DFT results

PBEsol run on FePt2Ni (C2/m) finished: volume = 13.2 Å3/atom
PBEsol run on (1 1 0) TaNb2Mo3 surface (P4/mmm), 9.0 Å film finished: electron work function = 4.54 eV
HSE06 run on In3PAsSb (P-4m2), point defect P(i) (q = 0), 24-atom cell, from the pure elements (remark: doubtful: it includes the strain energy of another functional's geometry) finished: E_form = 2.40 eV
GAM run on (1 0 0) Cd2ZnTe3 surface (C2), 6.7 Å film finished: calculated direct band gap = 1.548 eV
r2SCAN run on γ-titanium aluminide, point defect Fe(Al), 12.5% Fe (remark: doubtful: the cells may be in different spin or electronic states, so their differences needn't come from the stated change) finished: density of states within about 0.4 eV of the Fermi energy = 0.654 states/eV per atom
HSE06 run on VAu (P21/m), (010) surface, 6.9 Å film finished: density of states within about 0.2 eV of the Fermi energy = 0.461 states/eV per atom
r2SCAN run on In2Al3Sb5 (I-4m2), point defect V(In) (q = 0), 30-atom cell finished: calculated largest energy gap near the Fermi level = 0.945 eV, calculated energy gap between occupied and unoccupied states = 0.000 eV
DD-RSH-CAM run on chalcopyrite CuBS2 finished: calculated largest energy gap near the Fermi level = 3.155 eV, calculated energy gap between occupied and unoccupied states = 3.155 eV [experimental value: band gap = 3.61 eV (powder, UV-Vis diffuse reflectance)]
r²SCAN+SOC run on Ga7AlN8 (P3m1), point defect Mg(Ga) (site 2 of 7), 14.3% Mg finished: net spin magnetic moment per cell = 0.900 μB, largest local magnetic moment (spin contribution) = 0.589 μB, largest magnitude of the atomic orbital moment μL = 0.001 μB
PBEsol run on (11-20) KCuTe surface (P-6m2), 15.4 Å film finished: E_vac − E_VBM = 3.69 eV
PET-OMat-S (machine-learned potential) run on chalcopyrite copper indium sulfide (I-42d), point defect Ta(In), 1 in 8 finished: ΔE_sub = 0.98 eV
HSE06 run on Y4PdCu2Zn (R-3m) finished: density of states within about 0.2 eV of the Fermi energy = 0.467 states/eV per atom
r2SCAN run on Zr2Pt2GaSb (Fdd2) finished: unit-cell edge length a = 8.897 angstrom, unit-cell parameter b = 8.902 angstrom, c = 12.56 angstrom
r2SCAN run on Rb2OsF2Cl4 (C2/m) finished: largest local magnetic moment (spin contribution) = 1.134 μB
PBEsol run on WAl3 (Pmm2), point defect V(Al) (q = 0) (site 3 of 3), 32-atom cell finished: density of states within about 0.4 eV of the Fermi energy = 0.371 states/eV per atom
HSE06 run on C15 TiCo2 (Fd-3m), Au substituting for Co, 1 in 16 (remark: doubtful) finished: net spin magnetic moment per cell = 14.32 μB